In the lab, NaIn (Fd-3m) shows a volume of 24.63 Å³/atom (diffraction). At the PBEsol level, NaIn [Pmmn] shows a cell volume per atom of 26.3 Å³ per atom. At the PBE+D3(BJ) level, 1T-HfSe2 [P-3m1] (-3% biaxial strain in the (0001) plane) shows a lattice strain Δd/d0 of the (0001) planes of 1.137 %. At the PBE+U level, HoGdPd8C2 [P6/mmm] shows a unit-cell parameter a of 5.466 Å and a lattice parameter c of 7.470 Å. At the PET-OMat-S (machine-learned potential) level, Ru2IrNiAl4 [R-3m, #166] shows a cell volume per atom of 13.2 Å³ per atom. At the SevenNet-0 (machine-learned potential) level, ordered Hf0.6Zr0.4N [C2/m, #12] (-2.4% uniaxial strain along [001]) shows a cell volume per atom of 11.8 Å³ per atom. At the PBE level, Ge2C [I-4m2, #119] shows a theoretical density of 5.578 g/cc, a ⟨dNN⟩ of 2.122 Å, a unit-cell parameter a of 3.519 Å, a lattice parameter c of 15.13 Å and a mean distance between the carbon site and the 4 closest atoms of 2.074 Å. At the PBEsol level, TaNb3As2P2 [Cm] (+1% biaxial strain in the (001) plane, other dimensions held) shows a strain energy of 3.997 meV/atom and a mean in-plane stress (negative in compression) of 4.145 GPa. According to PBE, InScN2 [P3m1] (remark: doubtful: it includes the strain energy of another functional's geometry) has a ΔHf of -0.76 eV atom⁻¹. According to PBEsol, ordered GaP0.6As0.4 [Cm, #8] has a theoretical density of 4.661 g/cc, a ⟨dNN⟩ of 2.371 Å, a unit-cell parameter a of 12.95 Å, a unit-cell edge length b of 3.909 Å, a lattice parameter c of 9.564 Å and an interaxial angle β in the conventional cell of 119.5 °. At the PBE level, NbNi9Ga2 [P4/mmm, #123] (+1% biaxial strain in the (001) plane) (remark: doubtful: the average over energy may be far from the value at the Fermi level itself, and can even change the other way) shows a DOS within ~0.4 eV of EF of 0.541 states/eV per atom. According to PBE+D3, AlB3N4 [Imm2, #44] has a calculated bandgap energy of 2.94 eV. At the PBEsol level, W2MoGe3Si3 [Cm, #8] shows a ΔHf of -0.29 eV atom⁻¹. Measurements on unstrained AlAs (cubic, F-43m) find a band gap of 2.16 eV (indirect). At the HSE06@PBE level, zinc-blende AlAs [F-43m] (-3% uniaxial strain along [111], other dimensions held) shows a calculated bandgap energy of 1.90 eV. According to r2SCAN, Cu4Ag2GaSn [Amm2, #38] (-2% biaxial strain in the (010) plane) has a DOS within ~0.2 eV of EF of 0.258 states/eV per atom, a strain energy of 2.585 meV/atom and a mean in-plane stress (negative in compression) of -1.571 GPa. According to PBEsol, Sr2ZrTiO6 [I4/m] (-0.75% uniaxial strain along [110]) has a cell volume per atom of 12.7 Å³ per atom. When W0.50Ta0.50Se2 (alloy, CdCl2 type, R-3m) is measured, the density is 8.999 g/cm³ (powder, X-ray density). At the PBEsol level, TaWSe4 [Cmmm, #65] shows a theoretical density of 8.671 g/cc, a ⟨dNN⟩ of 2.503 Å, a unit-cell parameter a of 8.777 Å, a unit-cell edge length b of 8.839 Å, a lattice parameter c of 3.360 Å and a mean distance between the tantalum site and the 6 closest atoms of 2.542 Å.